First-principles data

tetragonal lanthanum vanadate
functional: TPSS
volume: 15.5 Å³/atom
experiment: LaVO4 (P21/c): volume 13.90 Å³/atom (293 K, diffraction)

zirconium disulfide (P6₃mc, #186), (0001) biaxial strain, ε = -1.5%
functional: HSE06+D3
volume: 22.9 Å³/atom